Calculated properties

α-ZrNBr was studied in r2SCAN+D4, where its lowest optical phonon frequency ω_opt(Γ) equals 51 cm-1 and its top of the phonon spectrum at Γ with the LO–TO correction applied equals 703 cm-1. Experiment gives ThRu3B2 (P6/mmm) a volume of 13.54 Å³/atom (diffraction). Within DFT (r2SCAN), ThRu3B2 (P6/mmm) is found to have an average volume per atom of 13.5 Å³/atom. Within Boltzmann equation in PET-OMAD, on a structure that the potential relaxed and DFT didn't, InGaO3 (R3c) (temperature: 300) is found to have a directionally averaged lattice contribution to the thermal conductivity at 300 K (MLFF + BTE) of 9.63 W/m·K, a κL along the highest-κL direction (BTE, MLIP, 300 K) of 9.72 W/m·K, a MLIP-BTE phonon thermal conductivity at 300 K, minimised over all directions of 9.59 W/m·K, a κL anisotropy (max/min) at 300 K from the phonon BTE with an ML potential of 1.01, an average lattice thermal conductivity without isotope scattering at 300 K from the Boltzmann transport equation with a machine-learned interatomic potential of 9.66 W/m·K and a mean relative phonon linewidth at 300 K (BTE, machine-learning potential) of 2.3 %. Within r2SCAN+rVV10, averaged at 300 K, TlInSeS (P6_3/mmc) is found to have an average effective mass of holes of 0.36 m_0. CaCH (C2/m) was studied in DFT (r2SCAN), where its r2SCAN-calculated ε_inf equals 3.75. GeBr2 (P-3m1) was studied in DFT (r2SCAN) (remark: without LO-TO splitting), where its top zone-centre optical mode equals 195 cm-1. Within DFT (r2SCAN), Th2Zn (I4/mcm) is found to have a magnetic moment per atom of 0.00 μB per atom. Within r2SCAN+rVV10, KLiO (P4/nmm) is found to have a magnetic moment per atom of 0.00 μB per atom. perovskite TlCrO3 was studied in hybrid DFT (HSE06), where its calculated energy gap equals 1.32 eV. HgZn3Ge2S8 (C2) was studied in r2SCAN with independent particles and HSE06's gap, where its high-frequency dielectric constant ε∞ in the independent-particle approximation equals 5.64, its Abbe number Vd equals 13.9, its spread of the absorption onset energy E_onset between polarisations equals 0.06 eV, its theoretical maximum solar cell efficiency for a film 500 nm thick equals 3.0 % and its α at λ = 589 nm equals 0.00 per μm. ScPSO7 (P1) was studied in DFT (r2SCAN), where its formation energy from the elements equals -2.39 eV per atom. Within DFT (PBE), Th2PtC2 (I4/mmm) is found to have a formation energy from the elements of -0.59 eV per atom. CdTc2O6S2 (P-3m1) was studied in r2SCAN with independent particles and HSE06's gap, where its high-frequency dielectric constant ε∞ in the independent-particle approximation equals 4.92, its spread of the absorption onset energy E_onset between polarisations equals 0.06 eV, its theoretical maximum solar cell efficiency for a film 500 nm thick equals 7.8 % and its α at λ = 589 nm equals 0.00 per μm. Mg5Ga2Sn (P4/mmm) was studied in DFT (r2SCAN), where its spectrally averaged (700–1350 nm) volume-normalised absorption of a small nanosphere in water equals 2.4 μm² per μm³ and its spectrally averaged (400–700 nm) volume-normalised absorption of a small nanosphere in water equals 9.2 μm² per μm³. Within HSE06+D3, CuSbSe2 (Pnma) is found to have an average volume per atom of 21.9 Å³/atom. Within r2SCAN+rVV10, K2MnCl6 (Fm-3m) is found to have a calculated Eg (direct) of 1.38 eV. Within DFT (r2SCAN), RbZnAsO4 (P2_1) is found to have a calculated energy gap of 3.43 eV. ScZrInN (P-6m2) was studied in DFT (r2SCAN), where its D_calc equals 6.36 g/cm3, its E_coh equals 5.53 eV per atom and its Fermi-level density of states equals 0.236 per eV per atom. RaI2 (Fm-3m) was studied in r2SCAN+rVV10, where its bulk modulus equals 22 GPa. Within r2SCAN+rVV10, for one domain at 0 K, ScGaN2 (Pmc2_1) is found to have an absolute value of the piezoelectric charge constant d33 along the c axis of 37.0 pC/N. Within DFT (r2SCAN), MgTa2O3N2 (C2/m) is found to have a calculated energy gap of 2.06 eV. V2Mn3Si2 (Immm) was studied in DFT (r2SCAN), where its D_calc equals 5.62 g/cm3, its E_compound − E_competing phases equals 233 meV/atom, its E_coh equals 4.26 eV per atom and its Fermi-level density of states equals 0.51 per eV per atom. Within r2SCAN+rVV10, Ba2NCl (R-3m) is found to have an average volume per atom of 27.3 Å³/atom. Within hybrid DFT (HSE06), BaHgO2 (Pnnm) is found to have a calculated Eg (direct) of 4.35 eV.